First-principles data

Crystal  Symmetry  System  Functional  Result  experiment
Cu2CoAl  P3m1  on the lattice of Ir2CoAl  LDA (VWN)  average DOS within approximately ±0.2 eV of the Fermi level 0.802 states/eV per atom; ⟨v_F⟩ 3.071 10⁵ m/s; spin polarization around the Fermi energy -44.77 %  -
α-Ga₂O₃  -  -  GLLB-SC  m_e* 0.27 m_0  Ga2O3 (alpha (corundum, rhombohedral), R-3c): electron mass 0.316 m_e (film, along c, infrared ellipsometry)
ordered In₀.₅Ga₁.₅O₃  Cm  +4.5% biaxial strain in the (010) plane, other dimensions held  DFT (PBE)  calculated smallest valence-to-conduction band gap at the same k-point 1.169 eV  In0.5Ga1.5O3 (alloy, monoclinic beta-Ga2O3 type (dominant), C2/m): band gap 4.55 eV (film)
ordered Cd₀.₂₅Zn₀.₇₅Se  P4̄3m  -0.8% biaxial strain in the (001) plane  AM05  calculated smallest valence-to-conduction band gap at the same k-point 1.266 eV  Cd0.25Zn0.75Se (alloy, F-43m): band gap 2.46 eV (film, 15 K, photoluminescence)